r²SCAN gives PdPtNi2Si4 in Pm a volume of 13.5 Å³/atom. PET-OMat-S+D3(BJ) (machine-learned potential) gives trigonal MgHgZn<sub>2</sub>Te<sub>4</sub> in P3m1 a volume of 31.1 Å³/atom. SevenNet-l3i5 (machine-learned potential) predicts that monoclinic Co<sub>4</sub>Pt<sub>4</sub>NiRh<sub>5</sub> in Pm has a volume of 13.5 Å³/atom. GGA-PBEsol gives tetragonal RhAl<sub>4</sub>Ge in I4<sub>1</sub>/amd a volume of 17.4 Å³/atom. Experimentally, SrTeO4 (Pbcn) has a volume of 15.40 Å³/atom (295 K, diffraction). GGA-PBEsol predicts that orthorhombic SrTeO<sub>4</sub> in Pbcn has a volume of 15.4 Å³/atom. r²SCAN gives In2Al3O8 in C2/m a volume of 10.5 Å³/atom. r²SCAN+rVV10 gives monoclinic MoPt<sub>2</sub>Se<sub>5</sub>Te in Cm a volume of 23.2 Å³/atom. PET-OMAD-S (machine-learned potential) predicts that monoclinic Pb<sub>6</sub>Sn<sub>6</sub>S<sub>8</sub>TeSe<sub>3</sub> in Cm has a volume of 25.9 Å³/atom. HSE06+D3 gives alpha-ZrNI a volume of 24.6 Å³/atom. GGA-PBEsol predicts that BaYCuSe3 in P21/m has a volume of 26.0 Å³/atom. r²SCAN gives monoclinic VP<sub>4</sub> in C2/c a volume of 15.7 Å³/atom. r²SCAN gives monoclinic LaPtGe<sub>3</sub> in P2/m a volume of 21.0 Å³/atom. MACE-MPA-0 (machine-learned potential) predicts that WNb3CN3 in P3m1 has a volume of 10.8 Å³/atom. r²SCAN predicts that monoclinic LuScMnFe<sub>3</sub>C<sub>4</sub> in C2 has a volume of 10.6 Å³/atom. r²SCAN+rVV10 predicts that monoclinic Si<sub>2</sub>SeS in C2 has a volume of 25.0 Å³/atom. r²SCAN gives ZnGa2Se3Te in C2 a volume of 25.9 Å³/atom. GGA-PBEsol gives tetragonal Ti<sub>2</sub>IrRh<sub>5</sub> in I4/mmm a volume of 13.8 Å³/atom. r²SCAN+rVV10 gives tetragonal W<sub>3</sub>MoCr<sub>2</sub> in P4/mmm a volume of 14.3 Å³/atom. r²SCAN+rVV10 predicts that rhombohedral FePd<sub>3</sub> in R-3m has a volume of 14.2 Å³/atom. SCAN+rVV10 gives rhombohedral Ta<sub>4</sub>SeS<sub>7</sub> in R3m a volume of 20.2 Å³/atom. EAM (force field) predicts that trigonal Pt<sub>7</sub>Ni<sub>2</sub> in P-31m has a volume of 14.0 Å³/atom. r²SCAN predicts that tetragonal ZrVSb in I4/mmm has a volume of 19.5 Å³/atom. GGA-PBEsol gives tetragonal MgAg<sub>2</sub>I<sub>4</sub> in I-42m a volume of 35.8 Å³/atom. r²SCAN predicts that LaNiCu2 in R3m has a volume of 17.9 Å³/atom. SevenNet-0 (machine-learned potential) predicts that monoclinic SrCa<sub>2</sub>Cu<sub>3</sub>O<sub>6</sub> in C2/m has a volume of 12.6 Å³/atom. GGA-PBEsol predicts that monoclinic BaSr<sub>5</sub>S<sub>2</sub>Te<sub>2</sub>Se<sub>2</sub> in Pm has a volume of 31.8 Å³/atom. GGA-PBEsol gives tetragonal WRu<sub>3</sub>SiGe in I4/mmm a volume of 13.4 Å³/atom. Measurements on Mg2NF (I41/amd) find a volume of 11.00 Å³/atom (diffraction). r²SCAN gives tetragonal Mg<sub>2</sub>NF in I4<sub>1</sub>/amd a volume of 10.9 Å³/atom. MACE-MPA-0 (machine-learned potential) gives La2Pd4ZnHg3 in C222 a volume of 22.2 Å³/atom. GGA-PBEsol gives monoclinic Sr<sub>3</sub>PbCu<sub>2</sub>O<sub>6</sub> in C2 a volume of 14.3 Å³/atom. r²SCAN gives orthorhombic Zr<sub>2</sub>AuB<sub>2</sub> in Cmmm a volume of 14.3 Å³/atom. PET-MAD-S 1.6 (machine-learned potential) predicts that orthorhombic K<sub>3</sub>AgH<sub>4</sub> in Imm2 has a volume of 19.2 Å³/atom.